Computed values

When AlBeGaGeN4 (Pc, no. 7) is calculated with r²SCAN, the average volume per atom is 10 Å3/atom. We ran r2SCAN+rVV10 on FeNiSb2TiZr (I2_12_12_1, no. 24) and found that its average volume per atom is 18 Å3/atom. We ran r2SCAN+rVV10 on Pt2Si (diplatinum silicide) (I4/mmm, no. 139) and found that its average volume per atom is 15 Å3/atom. Measurements on it find a volume of 15.49 Å³/atom (diffraction). When Hf4ReZn3 (Pmmm) is calculated with GGA-PBEsol, the rigidity modulus is 62 GPa and the Young's modulus (Y) is 161 GPa.